First-principles data

With r2SCANh, we obtain for Bi2Pb2O7 (Fd-3m) a computed smallest direct gap of 3.121 eV.
With HSE06+D3(BJ), we obtain for HfZrO6 (Pm) a computed smallest direct gap of 5.453 eV and a median energy of the optical transitions of 11.24 eV.
With rev-vdW-DF2, we obtain for C16H4F10N4 (P-1) a computed smallest direct gap of 2.104 eV.
Calculations on C11H24Cl6Ga2Te2 (P-1) with rev-vdW-DF2 yield a computed smallest direct gap of 3.858 eV.
With HSE06 hybrid DFT, we obtain for ZnSn2O5 (C2/c) a computed smallest direct gap of 2.871 eV.
Calculations on SrPtO3 (P6322) (on the lattice of CaPtO3) with GW (G₀W₀@r2SCAN) yield a computed smallest direct gap of 4.600 eV.
Calculations on MgCd3Te4 (R3m) with TASK yield a computed smallest direct gap of 2.235 eV.
With rev-vdW-DF2, we obtain for Ga2TeSe (P-6m2) (remark: doubtful: the gap is so narrow that the bands may be crossed or inverted) a computed smallest direct gap of 0.019 eV. Experiment gives GaTe0.5Se0.5 (alloy, monoclinic, C2/m) a band gap of 1.8 eV (nanostructure, photoluminescence).
With DFT (PBEsol), we obtain for magnesium orthovanadate (Mg3V2O8) (Cmce) a computed smallest direct gap of 3.309 eV. In experiments on Mg3V2O8 (Cmce), the optical gap is 3.85 eV (fundamental absorption boundary, optical absorption).
Calculations on RbBeP (P63/mmc) with DFT (PBEsol) yield a computed smallest direct gap of 0.901 eV.
With r2SCAN0, we obtain for B-tantalum pentoxide (+1.5% biaxial strain in the (001) plane) a computed smallest direct gap of 5.795 eV. Experiment gives unstrained Ta2O5 (Amm2) a band gap of 4.0 eV (powder, diffuse reflectance).
Calculations on alpha-tin selenide (Pnma) (+3.38% shear strain between [010] and [001]) with rev-vdW-DF2 yield a computed smallest direct gap of 0.687 eV. As measured, unstrained SnSe (Pnma) has a smallest direct gap of 1.3 eV (bulk).
Calculations on In4GaP4As (R3m) with DFT (PBEsol) (remark: doubtful: the gap is so narrow that the bands may be crossed or inverted) yield a computed smallest direct gap of 0.096 eV.
Calculations on C7H5N3S6 (P-1) with DFT-LDA yield a computed smallest direct gap of 0.479 eV.
Calculations on C4H12F4O2Se2Sn2 (P-1) (-2.4% uniaxial strain along [100]) with ωB97X yield a computed smallest direct gap of 9.651 eV.
With DFT-LDA, we obtain for Zr2PtS6 (P-3m1) a computed smallest direct gap of 1.102 eV.
Calculations on MgZnS2 (Pmc21) with M05-2X yield a computed smallest direct gap of 6.062 eV.
With HSE06+D3, we obtain for carbon dioxide (CO2) (Pbcn) (at 1.5 GPa) a computed smallest direct gap of 8.445 eV.
Calculations on SnPtS4 (P-4m2) with HSE06 hybrid DFT yield a computed smallest direct gap of 2.505 eV.
With RS-DDH, we obtain for Al2Se3S2 (Cm) (on the lattice of Ga2Se3S2) a computed smallest direct gap of 3.050 eV.
Calculations on TlAgCdS2 (P2/c) with HLE17 yield a computed smallest direct gap of 2.591 eV.
With HSE12s, we obtain for Ag2AlGaO4 (R-3m) a computed smallest direct gap of 4.238 eV, a shear modulus (Hill average) of 56.41 GPa, a Young's modulus (Hill average) of 152.4 GPa, an elastic constant C11 of 291.9 GPa, an elastic constant C12 of 95.67 GPa and an elastic constant C13 of 73.49 GPa.
With HSE06 hybrid DFT, we obtain for Ti4PdPtNi2Si4 (Pm) a computed smallest direct gap of 1.121 eV and a hole mass (harmonic mean over directions) of 0.965 m_e.
Calculations on CaLa2PbO6 (R-3) with TASK yield a computed smallest direct gap of 4.142 eV.